Ge2Bi2S5 [P-3m1, No. 164]; hybrid DFT (HSE06); theoretical minimum direct band gap 1.055 eV; median energy of optical excitations 3.193 eV
BaPbTi2O6 [Amm2, No. 38], uniaxially strained by +1.6% along [010]; HSE03; theoretical minimum direct band gap 3.660 eV
KTaO3 [Pm-3m]; DFT (PBEsol); theoretical minimum direct band gap 2.710 eV [measured: smallest direct gap 4.35 eV (single crystal, spectroscopic ellipsometry)]
thoreaulite (Ta2SnO6), 5 GPa; hybrid DFT (HSE06); theoretical minimum direct band gap 3.012 eV; hole effective mass (harmonic mean over directions) 1.064 m₀
SrAu2GeS4 [I222]; DFT (r2SCAN); theoretical minimum direct band gap 1.546 eV
GaAlSe3 [Cmc21, No. 36], (010) plane strained biaxially by +2.4%; HSE06+D3(BJ); theoretical minimum direct band gap 2.307 eV
CSe2 [P42/mnm]; M06; theoretical minimum direct band gap 3.873 eV
Rb4O8ICl3 [Imm2, No. 44], +2% strain along [010], no Poisson relaxation; DFT (r2SCAN); theoretical minimum direct band gap 1.968 eV
zirconium diiodide [R3m, No. 160]; r2SCAN+D3(BJ); theoretical minimum direct band gap 1.327 eV [measured: ZrI2 (α (β-MoTe2 type), P21/m): band gap 0.1 eV (approximate, electrical)]
Ag2HfSeO6 [Fm-3m, No. 225]; r2SCANh; theoretical minimum direct band gap 2.921 eV
aluminum phosphate [Cmcm, No. 63]; hybrid DFT (HSE06); theoretical minimum direct band gap 7.407 eV
B6P5As [Cm, No. 8], sheared by +3.38% between the [001] and [010] axes; GW (G₀W₀@HSE06); theoretical minimum direct band gap 2.245 eV
CsFeI3 [P63/mmc, No. 194], NSP calculation; DFT (r2SCAN); theoretical minimum direct band gap 1.185 eV
Cd3BeSeTe3 [P3m1, No. 156]; r2SCAN0; theoretical minimum direct band gap 2.365 eV
SnH2Br2 [C2/c, No. 15]; evGW0@r2SCAN; theoretical minimum direct band gap 6.187 eV
Al3BAs3Sb [Amm2, No. 38]; DD-RSH-CAM; theoretical minimum direct band gap 1.343 eV
Ge2H2Cl4 [P21/c]; rVV10; theoretical minimum direct band gap 3.614 eV
MgSc2SiO6 [R-3]; hybrid DFT (HSE06); theoretical minimum direct band gap 6.564 eV; hole effective mass (harmonic mean over directions) 1.067 m₀
C14H24Si2 [C2/m, No. 12], 1.5 GPa; HSE06+D3; theoretical minimum direct band gap 5.645 eV; hole effective mass (harmonic mean over directions) 2.341 m₀
dolomite CaMgC2O6 [R-3, No. 148], uniaxially strained by +1.6% along [11-20]; GW (G₀W₀@r2SCAN); theoretical minimum direct band gap 9.334 eV
high-pressure orthorhombic iron tetraphosphide; hybrid DFT (HSE06); theoretical minimum direct band gap 2.156 eV; hole effective mass (harmonic mean over directions) 0.605 m₀ [measured: FeP4 (monoclinic, P21/c): band gap 0.32 eV (300 K, thermal gap, twice the resistivity activation energy, resistivity vs temperature)]
C6H8N2O2 [P21/c, No. 14], (001) plane strained biaxially by +1.2%; HSE06+D3(BJ); theoretical minimum direct band gap 3.355 eV; hole effective mass (harmonic mean over directions) 2.985 m₀; elastic strain energy 0.102 meV/atom; average in-plane stress (σxx + σyy)/2 (tensile > 0) 0.183 GPa
TeAsI [P21/m, No. 11], (100) plane strained biaxially by +2.4%; PBEsol+D3(BJ); theoretical minimum direct band gap 0.866 eV
NbOBrI2 [C2/m, No. 12], (010) plane strained biaxially by -0.5%; vdW-DF-C09; theoretical minimum direct band gap 0.645 eV
K2RuH6 [P-3m1, No. 164]; hybrid DFT (HSE06); theoretical minimum direct band gap 1.659 eV; median energy of optical excitations 6.778 eV
cadmium sulfide [P63mc, No. 186]; DFT (PBEsol); theoretical minimum direct band gap 1.046 eV [measured: CdS (sphalerite, F-43m): band gap 2.42 eV (298 K)]
C16H10ZnN4O2 [P-1, No. 2], 3 GPa; r2SCAN+D3(BJ); theoretical minimum direct band gap 2.476 eV
Sn2BiNbO6 [R3, No. 146], uniaxially strained by +1.5% along [11-20]; hybrid DFT (HSE06); theoretical minimum direct band gap 3.250 eV; hole effective mass (harmonic mean over directions) 0.585 m₀
HfSnW2O10 [Cm]; evGW@r2SCAN; theoretical minimum direct band gap 2.283 eV
LiBrF6 [R-3m, No. 166]; hybrid DFT (HSE06); theoretical minimum direct band gap 5.098 eV; hole effective mass (harmonic mean over directions) 3.830 m₀
Na2SrBe2F8 [R-3m], +3.6% shear strain between [11-20] and [1-100]; hybrid DFT (HSE06); theoretical minimum direct band gap 9.510 eV; elastic strain energy -3.611 meV/atom; shear stress 0.498 GPa
PbMgSe2 [Pmmn, No. 59]; HSE12s; theoretical minimum direct band gap 1.928 eV